ordered GaSb₀.₂₅As₀.₇₅ [No. 215] / DFT-HSE06 / computed direct band gap 0.785 eV; vs experiment: GaSb0.25As0.75 (alloy, F-43m): band gap = 1.08 eV (film, 300 K, photoemission)
Ga3AlN3Sb [R3m] / DFT-PBEsol / formation enthalpy -0.47 eV/atom
GdVO4 [P4/nbm] / MGGAC / largest local spin magnetic moment μ_spin 6.789 μ_B
Ti₃Rh₂CoAl₃ [No. 189] / r2SCAN+rVV10 / magnetic moment per atom 0.06 μB per atom
ZrTaAlC [No. 164] / DFT-PBEsol / atomic volume 15.5 Å³/atom
zinc blende aluminum phosphide, under biaxial strain of -2.4% in the (111) plane / DFT-r2SCAN / atomic volume 19.8 Å³/atom
MgZn2Te3 [P3m1] / DFT-r2SCAN / minimum optical phonon frequency ω_min at the Γ point (imaginary modes negative) 37.25 cm-1
In3GaSe2S2 [R3m], +3% uniaxial strain along [11-20], other dimensions held / r2SCAN+rVV10 / computed direct band gap 0.844 eV
Cs₂ScAlTe₄ [No. 5] / GAM (remark: doubtful: it includes the strain energy of another functional's geometry) / formation enthalpy -0.73 eV/atom
ordered Sn₀.₅Ge₀.₅ [No. 12], pressurized to 8 GPa / DFT (LDA) / minimum optical phonon frequency ω_min at the Γ point (imaginary modes negative) 34.71 cm-1
Y₂CuLiC [No. 123] / PET-OMAD-S (machine-learned potential) / highest Γ-point phonon frequency of the simulation cell 700.4 cm-1
CsInBr₂ [No. 166] / DFT (LDA) (remark: doubtful) / harmonic average of the effective mass of holes over crystal directions 1.449 mₑ
In2Al3N5 [R-3m], at 5 GPa / DFT-r2SCAN (remark: without LO-TO splitting) / maximum zone-center phonon frequency (no LO-TO splitting) 766 cm-1
Na₃F₂Cl [No. 164] / WC / minimum optical phonon frequency ω_min at the Γ point (imaginary modes negative) 105.7 cm-1
GeSi7C2 [R3m], -1% biaxial strain in the (0001) plane / DFT-r2SCAN / computed bandgap 0.00 eV
CN [Pnnm], +1.6% biaxial strain in the (010) plane / DFT-PBEsol / atomic volume 6.3 Å³/atom
Al₄N₂PAs [No. 111] / DFT (LDA) / D(E) averaged from about 0.2 eV below to about 0.2 eV above EF 0.169 states/eV per atom
CuNbVO₆ [No. 1] / DFT-PBEsol / formation enthalpy -2.04 eV/atom
AlZrTa [Cmme] / DFT-r2SCAN / D(E) averaged from about 0.2 eV below to about 0.2 eV above EF 1.002 states/eV per atom / direction-averaged Drude plasma frequency 5.052 eV / ρ × λ (directional average) 9.429 10⁻¹⁶ Ω m²
cadmium sulfide [No. 160] / AM05 / atomic volume 25.1 Å³/atom; vs experiment: CdS (F-43m): volume = 24.81 Å³/atom (diffraction)
TiSiC₂ [No. 115], uniaxial [110] strain of -1.5% / PET-MAD-S 1.6 (machine-learned potential) / atomic volume 11.6 Å³/atom
Ba₂ScTaO₆ [No. 139], at the lattice parameters of Ba₂YTaO₆ / DFT-HSE06 (remark: without LO-TO splitting) / maximum zone-center phonon frequency (no LO-TO splitting) 747 cm-1
Ta3Mo5 [Cmmm] / GAM / D(E) averaged from about 0.2 eV below to about 0.2 eV above EF 0.536 states/eV per atom
LaPdNi4 [Cmmm] / DFT-HSE06 (remark: doubtful) / atomic volume 15.8 Å³/atom
ordered W₀.₅Mo₀.₅Ru [No. 139] / DFT-PBEsol / Debye temperature derived from elastic moduli 428.8 K
rock salt zinc sulfide [No. 225] / r2SCAN+rVV10 / density 5.046 g cm⁻³ / average nearest-neighbor distance ⟨dNN⟩ 2.521 angstrom / lattice parameter a 5.043 angstrom / ⟨dNN⟩ (Zn site, 6-fold coordination) 2.521 angstrom; vs experiment: ZnS (phase not stated): density = 4.05 g/cm³
CuPdP [No. 216] / MACE-MPA-0 (machine-learned potential) / bulk modulus 115 GPa
Cs₂PuBr₃Cl₃ [No. 1] / PET-OMat-S (machine-learned potential) / atomic volume 38.3 Å³/atom
SrPdCuGe2 [I-4m2], at 4 GPa / DFT-PBEsol (remark: without LO-TO splitting) / maximum zone-center phonon frequency (no LO-TO splitting) 230 cm-1
V₃Mn [No. 123] / PET-OMat-S (machine-learned potential) / polycrystalline shear modulus in the Voigt-Reuss-Hill approximation 62.89 GPa / aggregate Young's modulus Y (VRH) 170.8 GPa / elastic constant C11 325.5 GPa / elastic constant C12 142.8 GPa / elastic constant C13 141.4 GPa / elastic constant C33 303.6 GPa
zinc germanate [No. 74] / DFT-PBEsol / atomic volume 10.5 Å³/atom; vs experiment: Zn2GeO4 (R-3): volume = 13.41 Å³/atom (diffraction)
palladium, under biaxial strain of -0.8% in the (110) plane / DFT-r2SCAN / density 11.90 g cm⁻³ / average nearest-neighbor distance ⟨dNN⟩ 2.742 angstrom / shortest center-to-vertex distance in the Pd coordination polyhedron 2.742 angstrom / longest Pd bond length in the first coordination shell 2.793 angstrom / ε⊥ (normal to the (110) plane) 1.035 %; vs experiment: unstrained Pd (Fm-3m): density = 12.02 g/cm³ (wrought metal)